HfSeS (P-3m1), biaxially strained by +3% in the (0001) plane, cell otherwise fixed by PBE+D3(BJ) => hole eff. mass (directional harmonic avg.) 0.280 m₀, strain energy per atom 18.99 meV atom⁻¹, average in-plane stress (tensile positive) 4.155 GPa
HfTi2N3 (C2/m) by PET-OMat-S (machine-learned potential) (remark: without LO-TO splitting) => highest-frequency Γ mode without LO–TO splitting 602 cm⁻¹
Cd2ZnSe3 (I-4m2), +3% biaxial strain in the (001) plane by Stillinger-Weber (force field) => strain energy per atom 13.76 meV atom⁻¹, average in-plane stress (tensile positive) 2.738 GPa
Rb2LiNi3F12 (C2/m) by PBE+U => formation enthalpy -2.37 eV atom⁻¹
HfS2, atomically thin sheet, uniaxial strain of +1% parallel to the shortest primitive vector by PBEsol => CBM depth below vacuum 5.17 eV
Sb3Te4 (P6_3/m) by rSCAN (remark: doubtful: it includes the strain energy of another functional's geometry) => formation enthalpy 0.06 eV atom⁻¹
PdPb4 (Ccce), ε_[010] = -0.5%, uniaxial by PBEsol (remark: doubtful) => density of states within about 0.2 eV of the Fermi energy 0.505 states/eV per atom, strain energy per atom 0.156 meV atom⁻¹
MoN (P63/mmc), +2.4% uniaxial strain along [0001] by r2SCAN => volume per atom 10.1 Å^3/atom; vs observed: unstrained MoN (P63mc): volume 10.01 Å³/atom (diffraction)
Mg3GeO4 (Cm), at 9 GPa by HSE06@PBE => calculated E_g (direct) 3.994 eV
InAl4Sb5 (Cm) by SCAN => hole eff. mass (directional harmonic avg.) 0.167 m₀
CoFe (R-3m) by PBEsol => volume per atom 10.8 Å^3/atom; vs observed: CoFe (Pm-3m): volume 11.66 Å³/atom (diffraction)
GaAl3O6 (R3), biaxially strained by +1.5% in the (0001) plane by HSE06@PBE => calculated energy gap 6.65 eV; vs observed: GaAl3O6 (alloy, R-3c): band gap 7.88 eV (film, XPS energy-loss onset)
6H-Ba3Ru2FeO9 by PBE+U => net magnetization 0.53 μB/atom
MnFeAl2 (P4/mmm), ε_[100] = -1%, uniaxial by PBEsol => net magnetization 0.62 μB/atom; vs observed: unstrained MnFeAl2 (alloy, Pm-3m): saturation moment per atom 0.4725 μB (5 K, vibrating sample magnetometry)
GeSi3O8 (C2/m), biaxially strained by +1% in the (100) plane, cell otherwise fixed by r2SCAN => calculated energy gap 4.02 eV
Ti2Cr3Si (P6_3/mmc) by PBE => cell parameter a 4.792 Å, c 8.074 Å
InCrO3 (R3c), biaxially strained by +2% in the (11-20) plane by r2SCAN => maximum site-projected spin moment 2.869 μ_B; vs observed: unstrained InCrO3 (Pnma): ordered moment 2.5 μB (for Cr, 1.5 K, neutron powder diffraction)
MgSn3Zn2O6 (P3m1) by PBEsol (remark: doubtful: it includes the strain energy of another functional's geometry) => formation enthalpy -1.35 eV atom⁻¹
Pd5CoSi2Ge (Amm2), under uniaxial strain of -3% in the [100] direction, other dimensions fixed by PET-OMat-S (machine-learned potential) => strain energy per atom 7.580 meV atom⁻¹, σ_uniaxial (tensile > 0) -5.831 GPa
TaNbO5 (Pm), ε_[100] = -0.75%, uniaxial by GLLB-SC => calculated energy gap 3.84 eV
Ge2SSe, atomically thin sheet, under an in-plane biaxial strain of +1.5% by PBE => calculated energy gap 1.48 eV
Fe2CoPd (Amm2) by MACE-MPA-0 (machine-learned potential) => formation enthalpy 0.02 eV atom⁻¹
BN (Fmm2), -2% uniaxial strain along [001] by GW (G₀W₀@PBEsol) => calculated E_g (direct) 6.299 eV; vs observed: BN (hexagonal (layered), P63/mmc): smallest direct gap 6.42 eV (film, 300 K, photocurrent excitation spectroscopy)
WC-type VN, ε_[1-100] = +1%, uniaxial by GFN1-xTB (tight binding) => volume per atom 7.9 Å^3/atom; vs observed: unstrained VN (Fm-3m): volume 8.82 Å³/atom (293 K, diffraction)